{"formula": "monoclinic MoSSe", "sg": "Cm", "case": "+0.75% biaxial strain in the (100) plane", "xc": "GFN1-xTB (tight binding)", "remark": "doubtful: it relaxed to a cell whose proportions differ from the given one's by over 8%", "elastic strain energy [meV/atom]": 1.135, "average in-plane stress (σ_xx + σ_yy)/2 (tensile > 0) [GPa]": 1.265}
{"formula": "rhombohedral AlIn3P3Sb", "sg": "R3m", "xc": "GGA-PBEsol", "harmonic mean of the directional hole effective masses [m_0]": 0.145, "Voigt–Reuss–Hill shear modulus [GPa]": 30.34, "modulus of elasticity (Hill average) [GPa]": 78.43, "elastic stiffness c11 [GPa]": 108.0, "elastic stiffness c12 [GPa]": 41.68}
{"formula": "Cu2Sb-type AlMnGe", "sg": "P4/nmm", "case": "+1% uniaxial strain along [001]", "xc": "AM05", "electronic density of states near the Fermi level (within about 0.2 eV) [states/eV per atom]": 0.439, "spin polarisation near the Fermi level [%]": 6.79, "maximum site-projected spin moment [μ_B]": 2.182, "experiment": "unstrained AlMnGe (P4/nmm): ordered moment 1.4 μB (powder, for Mn, neutron diffraction)"}
{"formula": "RuCu5", "sg": "Cmmm", "xc": "MACE-MPA-0 (machine-learned potential)", "remark": "without LO-TO splitting", "highest Γ-point phonon frequency [cm^-1]": 229}
{"formula": "hexagonal Al3PdZr3Si2", "sg": "P-62m", "xc": "GGA-PBEsol", "atomic volume [Å³/atom]": 16.7}
{"formula": "monoclinic Y2Se3", "sg": "C2/m", "case": "-1.5% biaxial strain in the (001) plane", "xc": "GGA-PBEsol", "remark": "without LO-TO splitting", "highest Γ-point phonon frequency [cm^-1]": 228}
{"formula": "Cd4TeSe3", "sg": "P-43m", "xc": "PET-OMat-S (machine-learned potential)", "energy relative to the composition-weighted average of CdTe and CdSe in their F-43m forms [meV/atom]": 9.612}
{"formula": "monoclinic Ag2CaSiSe2S2", "sg": "C2", "xc": "r2SCAN+D3(BJ)", "atomic volume [Å³/atom]": 22.2}